Simulation summary

CdSiO3 (C2/m), biaxially strained by -1.5% in the (100) plane
functional: GGA-PBE
longest distance from Cd to its first shell of neighbours: 2.827 Å
strain normal to the (100) plane: 2.837 %

LiCuH2 (P4/mmm)
functional: GGA-PBEsol
energy of formation: -0.13 eV/atom

SiO2 (I4_1/amd), biaxially strained by +1.5% in the (100) plane
functional: BKS (force field)
volume: 8.4 Å³/atom
observed: unstrained SiO2 (P3221): volume 12.54 Å³/atom (diffraction)

NiO, sheet
functional: WC
work function: 4.89 eV

KFeTe2 (C2/c), biaxially strained by -1.5% in the (010) plane
functional: HSE06 hybrid DFT
calculated band gap: 1.20 eV

MnZnO3 (R32), biaxially strained by -3% in the (0001) plane
functional: GGA-PBEsol
strain normal to the (0001) plane: 3.042 %

HfTe2, 2D sheet, using the VTe2 cell parameters
functional: HSEsol
calculated band gap: 0.00 eV

LiAgH3 (R3c)
functional: r2SCAN meta-GGA
density of states within about 0.2 eV of the Fermi level: 0.108 states/eV per atom

GaAl3Se6 (Cm)
functional: SevenNet-0 (machine-learned potential)
lowest optical phonon at the zone centre (negative if imaginary): 46.85 cm⁻¹

hcp Mo
functional: r2SCAN meta-GGA
volume: 16.0 Å³/atom
observed: Mo (Im-3m): volume 15.59 Å³/atom (diffraction)

CoNiCu2 (P4mm), biaxially strained by -3.6% in the (001) plane
functional: EAM (force field)
energy relative to the unstrained cell: 19.11 meV/atom
mean in-plane stress, positive in tension: -8.096 GPa

CdHgSTe (P3m1)
functional: GGA-PBE
energy of formation: -0.27 eV/atom

SbO2 (I41/amd)
functional: LAK
volume: 15.5 Å³/atom
observed: SbO2 (Pna21): volume 12.83 Å³/atom (diffraction)

C14 Laves phase TiFe2 (P6_3/mmc), biaxially strained by -1.5% in the (0001) plane
functional: EAM (force field)
energy relative to the unstrained cell: 6.344 meV/atom
mean in-plane stress, positive in tension: -5.237 GPa

ordered Na0.5Li0.5H (P4/mmm), biaxially strained by -2% in the (001) plane
functional: GGA-PBEsol
hole mass (harmonic mean over directions): 0.628 m_e
energy relative to the unstrained cell: 2.681 meV/atom
mean in-plane stress, positive in tension: -1.544 GPa

InCu3O2 (P2), +2.4% axial strain in the [100] direction
functional: GGA-PBE
energy relative to the unstrained cell: 0.394 meV/atom
uniaxial stress, positive in tension: 0.387 GPa